Computed values

We ran DFT-PBE on a (010)-oriented surface of monoclinic MgMnS₂ (Cm) (5.5 Å film) (remark: not the ground state) and found that its largest single-site spin moment (m_max) is 4.231 μB.
We ran DFT-PBEsol on rhombohedral VOF (R-3m) and found that its largest single-site spin moment (m_max) is 1.926 μB.
We ran DFT-PBEsol on a neutral vacancy on the gallium sublattice (V(Ga)) (site 1 of 3) in trigonal In₃Ga₃As₅Sb (P3m1) (36-atom cell) and found that its largest single-site spin moment (m_max) is 0.116 μB.
We ran optB88-vdW on a (11-20)-oriented surface of hexagonal NiFe (P-6m2) (6.2 Å film) and found that its largest single-site spin moment (m_max) is 3.012 μB.
When BaMnO3 (P63cm) is measured, the ordered moment is 1.31 μB (for Mn, at 1.7 K, by neutron diffraction, on a powder). We ran DFT-PBE on 4H-BaMnO₃ (remark: not the ground state) and found that its largest single-site spin moment (m_max) is 2.702 μB.
When tetragonal Ba₂TiVO₆ (P4/mmm) is calculated with WC (remark: doubtful: the smearing may have much effect on the result), the largest single-site spin moment (m_max) is 0.782 μB.
We ran HSEsol on orthorhombic Li₂FeCl₄ (Cmmm) and found that its largest single-site spin moment (m_max) is 3.581 μB.
When tetragonal EuGa₄ (I4/mmm) is calculated with DFT-r2SCAN, the largest single-site spin moment (m_max) is 6.516 μB.
We ran HSEsol on a sheet of TiCrS4 (P2/m) (2 layers) and found that its largest single-site spin moment (m_max) is 2.793 μB.
Experimentally, MnGeO3 (R-3) has an ordered moment of 4.6 μB (for Mn, at 4.2 K, by neutron diffraction, on a powder). When ilmenite-type MnGeO3 (R-3) is calculated with vdW-DF-cx+U, the largest single-site spin moment (m_max) is 4.640 μB.
When nitrogen on the sulfur site (N(S)) in tetragonal SnS₂ (I4₁/amd) (1 in 16) is calculated with DFT-r2SCAN (remark: doubtful), the largest single-site spin moment (m_max) is 0.604 μB.
We ran DFT-PBE on A15 V₃Ga and found that its largest single-site spin moment (m_max) is 0.175 μB.
We ran DFT-PBE on trigonal Ta₃Nb₂CrN₆ (P3) (remark: doubtful) and found that its largest single-site spin moment (m_max) is 1.206 μB.
We ran DFT-r2SCAN on O substituting for P (site 1 of 3) in GaAl5P3As3 (P3m1) (1 in 9) and found that its largest single-site spin moment (m_max) is 0.142 μB.
We ran DFT-PBEsol on the (110) surface of Ca2Ti2MnO8 (C2/m) (15.6 Å film) and found that its largest single-site spin moment (m_max) is 2.389 μB.
In experiments on MnF2 (P42/mnm), the ordered moment is 5 μB (rutile, for Mn). We ran AM05 on rutile MnF₂ (P4₂/mnm) and found that its largest single-site spin moment (m_max) is 4.121 μB.
Experimentally, TiFeO3 (R-3) has an ordered moment of 4 μB (for Fe, approximate, neutron diffraction). We ran PBE+U on ilmenite (TiFeO₃) and found that its largest single-site spin moment (m_max) is 3.596 μB.
When a neutral vacancy on the boron sublattice (V(B)) in r-BN (R3m) (32-atom cell) is calculated with DFT (LDA), the largest single-site spin moment (m_max) is 0.812 μB.
When molybdenum on the niobium site (Mo(Nb)) in ilmenite LiNbO₃ (1 in 8) is calculated with DFT-PBEsol (remark: doubtful), the largest single-site spin moment (m_max) is 0.672 μB.
Experimentally, MnTiO3 (R-3) has an ordered moment of 4.6 μB (for Mn, neutron diffraction). We ran revTPSS on ilmenite-type MnTiO₃ and found that its largest single-site spin moment (m_max) is 4.297 μB.
When SrCrO3 (tetragonal perovskite, P4/mmm) is measured, the ordered moment is 0.8 μB (for Cr, minority tetragonal phase). When cubic perovskite SrCrO₃ is calculated with vdW-DF2, the largest single-site spin moment (m_max) is 1.630 μB.
We ran DFT-PBE on a (101)-oriented surface of ThCr2Si2-type SrCo₂P₂ (3.5 Å film) and found that its largest single-site spin moment (m_max) is 0.777 μB.
We ran DFT-PBE on Na2MnZnSb2 (P-4m2) and found that its largest single-site spin moment (m_max) is 3.800 μB.
In the lab, CrN (phase not stated) shows an ordered moment of 2.36 μB (for Cr, 4.2 K, low-temperature distorted phase, neutron diffraction). We ran LAK on CrN (I4/mmm) and found that its largest single-site spin moment (m_max) is 2.659 μB.
We ran DFT-PBE on a (100) slab of CoAl₆ (about 9 Å thick ({310} on the underlying cubic axes), with Fe for the outermost Al) and found that its largest single-site spin moment (m_max) is 1.476 μB.
We ran DFT (LDA) on an atomically thin sheet of Cr₄SO₃Br₄ and found that its largest single-site spin moment (m_max) is 2.821 μB and its mixing enthalpy ΔH_mix with respect to CrSBr and CrOBr in the same 2D structure is 89.39 meV atom⁻¹.
When a (0001)-oriented surface of hexagonal MnZn₃ (P6₃/mmc) (4.3 Å film) is calculated with DFT-PBE, the largest single-site spin moment (m_max) is 3.448 μB.
We ran WC on a (100)-oriented surface of tetragonal TiBrCl (P4/nmm) (11.0 Å film) and found that its largest single-site spin moment (m_max) is 2.231 μB.
We ran DFT-r2SCAN on NaLiMgMn3O8 (R3m) and found that its largest single-site spin moment (m_max) is 2.580 μB.
When a neutral As-on-Ga antisite in GaAlAsSb (R3m) (under +0.8% of biaxial strain in the (0001) plane (on the ordered crystal's own axes), 28-atom cell) is calculated with DFT (LDA), the largest single-site spin moment (m_max) is 0.000 μB.
When a neutral vacancy on the tin sublattice (V(Sn)) in rhombohedral CdSnF₆ (R-3) (under +1.2% of biaxial strain in the (0001) plane, 32-atom cell) is calculated with DFT-PBE, the largest single-site spin moment (m_max) is 0.735 μB.
When tetragonal VSnO₄ (I4₁md) is calculated with AM05, the largest single-site spin moment (m_max) is 0.961 μB and the energy relative to the composition-weighted average of VO₂ and SnO₂ in their P42/mnm forms is 77.64 meV atom⁻¹.